Computed values

SnReSe4 in No. 10 by DFT (LDA) -> net magnetic moment μ 0.00 Bohr magnetons per atom
Ba2MnCdO4 in No. 123, +2.4% equibiaxial strain in (001), other strain components zero by DFT-PBEsol -> net magnetic moment μ 0.00 Bohr magnetons per atom
FeCoPdNi in No. 47, +1.2% [001]/[100] shear strain by DFT-PBE -> net magnetic moment μ 1.38 Bohr magnetons per atom [observed: unstrained Fe0.25Co0.25Ni0.25Pd0.25 (alloy, Fm-3m): saturation moment per atom 1.478 μB (magnetization isotherm at 50 K)]
rock-salt VO in Fm-3m by DFT (LDA) -> net magnetic moment μ 0.00 Bohr magnetons per atom
terbium monotelluride in No. 187, cell parameters taken from ZrTe by DFT-PBE -> net magnetic moment μ 3.20 Bohr magnetons per atom
CuCr2S4 in C2/m by DFT (LDA) (remark: not the ground state) -> net magnetic moment μ 0.26 Bohr magnetons per atom [observed: CuCr2S4 (spinel, Fd-3m): saturation moment per atom 0.714 μB (approximate value)]
MnFe2Pd3Ni6 in Pmm2, +2.4% biaxial strain in the (001) plane by DFT-r2SCAN -> net magnetic moment μ 1.30 Bohr magnetons per atom
La2ScFeO6 in No. 148, under an applied pressure of 5 GPa by PBEsol+U -> net magnetic moment μ 0.50 Bohr magnetons per atom
TiCuNi2 in No. 160 by DFT-PBEsol -> net magnetic moment μ 0.13 Bohr magnetons per atom
NaLa2FeO6 in No. 148, +2% equibiaxial strain in (11-20), other strain components zero by LAK -> net magnetic moment μ 0.30 Bohr magnetons per atom
Fe5CoPtNi in P4/mmm by DFT-PBEsol -> net magnetic moment μ 1.91 Bohr magnetons per atom
ScCo4Si in No. 187 by DFT-PBE -> net magnetic moment μ 0.69 Bohr magnetons per atom
Mn3Ag2Al5 in P4/mmm by DFT-PBEsol -> net magnetic moment μ 0.65 Bohr magnetons per atom
LaFe3Si2 in No. 191 by DFT-PBE -> net magnetic moment μ 0.00 Bohr magnetons per atom
TiVF6Cl2 in No. 225 by LAK -> net magnetic moment μ 0.24 Bohr magnetons per atom
FeNiF4 in No. 65 by LDA+U (remark: doubtful: the cell isn't fully relaxed) -> net magnetic moment μ 1.00 Bohr magnetons per atom
Mn2FeNi3 in No. 47, +6.75% [010]/[100] shear strain by RPBE -> net magnetic moment μ 1.95 Bohr magnetons per atom
Sc2BiFeO6 in No. 8 by PBE+U -> net magnetic moment μ 0.50 Bohr magnetons per atom
CrFeNi2P2 in No. 189 by DFT-PBEsol -> net magnetic moment μ 0.55 Bohr magnetons per atom
CdVO2S in No. 123 by DFT (LDA) -> net magnetic moment μ 0.11 Bohr magnetons per atom
FeCoNi2 in No. 12 by DFT (LDA) -> net magnetic moment μ 1.25 Bohr magnetons per atom
MnCd3SeTe3 in No. 38, under an applied pressure of 4 GPa by vdW-DF-cx -> net magnetic moment μ 0.62 Bohr magnetons per atom
MnNbSn2 in No. 4 by DFT-PBE -> net magnetic moment μ 0.67 Bohr magnetons per atom
TiReSe4 in No. 187 by DFT-PBE -> net magnetic moment μ 0.05 Bohr magnetons per atom